Benchmark for K3Sc(PO4)2 (P-3)

Volume: measured: 13.99 Å³/atom (293 K, diffraction) | calculated: DFT-r2SCAN 13.96 Å³/atom; r2SCAN+rVV10 13.7 Å³/atom